Na3Li3In2F12 (Ia-3d): theory against experiment

Volume: measured: 12.78 Å³/atom (diffraction) | calculated: r2SCAN 12.5 Å³/atom